Computed values

chalcopyrite MgSiP2, W atom occupying a Si lattice site (W_Si), sublattice concentration 1/10
functional: r2SCAN
calculated max. energy gap near E_F: 1.071 eV
calculated HOMO-LUMO gap: 0.335 eV
experiment: undoped MgSiP2 (chalcopyrite, I-42d): band gap = 2.03 eV (298 K, pseudodirect, E perpendicular to c, photoconductivity)

wolframite-type MoMgO4, Bi atom occupying a Mo lattice site (Bi_Mo), sublattice concentration 1/4
functional: MN15
calculated max. energy gap near E_F: 2.530 eV
calculated HOMO-LUMO gap: 0.000 eV
total spin moment m_s of the cell: 1 μ_B
maximum spin magnetic moment on a single atom: 0.364 μ_B
experiment: undoped MoMgO4 (C2/m): band gap = 4.97 eV (single crystal, optical absorption edge)

ordered In0.25Ga0.75Te0.25Se0.75 (space group P1), S atom occupying a Se lattice site (S_Se) (site 6 of 6), sublattice concentration 1/12
functional: revPBE0
calculated max. energy gap near E_F: 1.688 eV
calculated HOMO-LUMO gap: 1.688 eV

CaH2CdO2Cl2 (space group P3m1), neutral Cd-on-Ca antisite, 32-atom cell
functional: PBEsol
calculated max. energy gap near E_F: 3.004 eV
calculated HOMO-LUMO gap: 3.004 eV